Simulation summary

Formula & Symmetry & System & Method & Remark & Highest Γ-point phonon frequency [cm^-1] & lab value \\
\hline
perovskite-type LuRh$_{3}$B & - & - & PET-OMAD-S (machine-learned potential) & without LO-TO splitting & 518 & - \\
CdGeN$_{2}$ (cadmium germanium nitride) & R3m, no. 160 & - & PET-OMAD-S (machine-learned potential) & without LO-TO splitting & 836 & - \\
TiSiC$_{2}$ & P$\bar{4}$m2, no. 115 & at the lattice parameters of GeSiC$_{2}$ & PET-OMAD-S (machine-learned potential) & without LO-TO splitting & 786 & - \\
NbC (niobium carbide) & P$\bar{6}$m2, no. 187 & - & SevenNet-l3i5 (machine-learned potential) & without LO-TO splitting & 459 & NbC (Fm-3m): zone-centre TO phonon 17 THz (zone-centre optical mode, TO and LO not distinguished) \\
Ba$_{2}$NCl & R$\bar{3}$m, no. 166 & - & DFT (PBEsol) & without LO-TO splitting & 361 & - \\
TaPt2Al & P4/mmm & - & DFT (PBEsol) & without LO-TO splitting & 311 & - \\
PtCu$_{3}$ & Pm$\bar{3}$m, no. 221 & - & r2SCAN meta-GGA & without LO-TO splitting & 233 & - \\
InBPSb & R3m & - & DFT (PBEsol) & without LO-TO splitting & 681 & - \\
MgAgAs-type YAuPb & - & - & PET-OMAD-S (machine-learned potential) & without LO-TO splitting & 149 & - \\
CsCl-type MgLa & - & uniaxial strain ε = +2% along [001] & DFT-LDA & without LO-TO splitting & 208 & - \\
B1 calcium selenide & - & - & DFT-LDA & without LO-TO splitting & 192 & highest zone-centre phonon 168 cm⁻¹ (single crystal, infrared reflection) \\
half-Heusler HfNiSi & - & at p = 2 GPa & DFT (PBEsol) & without LO-TO splitting & 317 & - \\
WCo$_{2}$Al & P4/mmm, no. 123 & - & DFT (PBEsol) & without LO-TO splitting & 360 & - \\
ilmenite-type magnesium metastannate & - & - & DFT (PBEsol) & without LO-TO splitting & 615 & - \\
half-Heusler ScNiSb & F$\bar{4}$3m, no. 216 & (001) plane strained biaxially by +2.25% & DFT (PBEsol) & without LO-TO splitting & 251 & - \\
cubic titanium carbide & - & at p = 9 GPa & DFT (PBEsol) & without LO-TO splitting & 572 & - \\
B2 nickel monoaluminide & Pm$\bar{3}$m, no. 221 & at p = 2.5 GPa & DFT (PBEsol) & without LO-TO splitting & 312 & - \\
A-lanthanum oxide & - & at p = 8 GPa & PET-OMAD-S (machine-learned potential) & doubtful: it relaxed to a cell whose proportions differ from the given one's by over 8%; without LO-TO splitting & 396 & La2O3 (P-3m1) at ambient pressure: highest zone-centre phonon 408 cm⁻¹ (single crystal, Raman spectroscopy) \\
Ga$_{2}$AlSb$_{3}$ & I$\bar{4}$m2, no. 119 & - & DFT (PBEsol) & without LO-TO splitting & 327 & - \\
Hf$_{2}$TaC$_{3}$ & P$\bar{3}$m1, no. 164 & - & DFT (PBEsol) & without LO-TO splitting & 662 & - \\
hcp silver & P6$_{3}$/mmc, no. 194 & under biaxial strain of +1% in the (0001) plane, other dimensions fixed & PET-MAD-S 1.6 (machine-learned potential) & without LO-TO splitting & 155 & - \\
KO$_{3}$Br & R3m, no. 160 & - & PET-OMAD-S (machine-learned potential) & without LO-TO splitting & 765 & - \\
cubic barium fluoride & - & - & PET-OMAD-S (machine-learned potential) & without LO-TO splitting & 236 & highest zone-centre phonon 240.9 cm⁻¹ (fluorite, single crystal, 300 K, Raman spectroscopy) \\
rocksalt tantalum carbide & - & - & r2SCAN meta-GGA & without LO-TO splitting & 541 & - \\
CaCu5-type YCu$_{5}$ & P6/mmm, no. 191 & - & DFT-LDA & without LO-TO splitting & 295 & - \\
zinc-blende BeSe & F-43m & at 8 GPa & PET-OMAD-S (machine-learned potential) & without LO-TO splitting & 575 & BeSe (F-43m): highest zone-centre phonon 501 cm⁻¹ (film, Raman scattering) \\
GaAlP$_{2}$ & P3m1, no. 156 & at p = 8 GPa & DFT (PBEsol) & without LO-TO splitting & 481 & - \\
fluorite-type CoSi2 & Fm-3m & +2% uniaxial strain along [110] & r2SCAN meta-GGA & without LO-TO splitting & 350 & - \\
L10 titanium aluminide & - & - & EAM (force field) & without LO-TO splitting & 411 & - \\
ScAlN2 & R-3m & +0.8% biaxial strain in the (0001) plane & DFT (PBEsol) & without LO-TO splitting & 670 & - \\
NiCuAl2 & P4/mmm & - & DFT (PBEsol) & without LO-TO splitting & 356 & - \\
B2AsSb & P-4m2 & +1.2% biaxial strain in the (001) plane & PET-MAD-S 1.6 (machine-learned potential) & without LO-TO splitting & 684 & - \\